C$_{8}$MoSi$_{7}$ (R3m, rhombohedral), uniaxial strain ∥ [0001]: +0.5% by r²SCAN → volume 10.7 Å³/atom
HfKLaO$_{6}$Ti (Pmm2, orthorhombic) by GGA-PBEsol → volume 12.8 Å³/atom
CdLi$_{2}$Sb (Fm-3m, cubic) by r²SCAN → volume 19.5 Å³/atom
SnGeO2 (Cmc21) by rev-vdW-DF2 → volume 16.5 Å³/atom
BN (boron nitride) (P-6m2, hexagonal), (0001) biaxial strain, ε = +4.5% by GFN1-xTB (tight binding) → volume 10.0 Å³/atom; vs lab value: unstrained BN (F-43m): volume = 5.91 Å³/atom (diffraction)
chalcopyrite MgSiN2 (I-42d) by SevenNet-l3i5 (machine-learned potential) → volume 10.8 Å³/atom
ordered Hf$_{0.25}$Ti$_{0.75}$O$_{2}$ (Cmmm, orthorhombic) by GFN1-xTB (tight binding) → volume 9.7 Å³/atom
ordered LiCl$_{0.5}$Br$_{0.5}$ (Amm2, orthorhombic) by GGA-PBEsol → volume 19.5 Å³/atom
ordered Hf$_{0.75}$Zr$_{0.25}$O$_{2}$ (Pmm2, orthorhombic), at 6 GPa by MACE-MPA-0+D3(BJ) (machine-learned potential) → volume 10.8 Å³/atom
Co$_{4}$Hf$_{4}$Si$_{7}$ (I4/mmm, tetragonal), (001) biaxial strain, ε = -1% by GGA-PBE → volume 13.7 Å³/atom
C40 tantalum digermanide, (0001) biaxial strain, ε = +1.5% by CHGNet 0.3.0 (machine-learned potential) → volume 16.7 Å³/atom; vs lab value: unstrained TaGe2 (P6222): volume = 15.79 Å³/atom (diffraction)
BaGe$_{2}$Zr (Pmn2$_{1}$, orthorhombic), uniaxial strain ∥ [010]: +2% by GGA-PBEsol → volume 24.3 Å³/atom